First-principles data

tetragonal Ag1 Cd1 Cu1 Ge1 Te4 (space group I-4, No. 82); r2SCAN; volume 30.4 Å³/atom
tetragonal Ni2 Si2 Zr1 (space group I4/mmm, No. 139), -2.25% biaxial strain in the (110) plane; PET-OMat-S (machine-learned potential); volume 13.5 Å³/atom; vs expt.: unstrained Ni2 Si2 Zr1 (I4/mmm): volume = 13.61 Å³/atom (diffraction)
GaAl3SbAs3 (space group Pmm2); r2SCAN+D4; volume 24.1 Å³/atom
monoclinic Au1 Cu1 Rb2 Se2 (space group C2/m, No. 12), -1% uniaxial strain along [100]; PET-MAD-S 1.6 (machine-learned potential); volume 34.2 Å³/atom
orthorhombic ordered Mg0.5Hg0.5Te (space group Pmn21, No. 31), at 4 GPa; PBEsol (remark: doubtful: two programs disagree under PBEsol); volume 31.1 Å³/atom
orthorhombic B2 Hf1 Re1 (space group Amm2, No. 38); PET-OMAD-S (machine-learned potential); volume 11.0 Å³/atom
rhombohedral ordered Nb0.5Ta0.5C (space group R-3m, No. 166); HSE06; volume 11.0 Å³/atom
trigonal Ag1 Cd1 La1 Sb2 (space group P3m1, No. 156); r2SCAN; volume 28.8 Å³/atom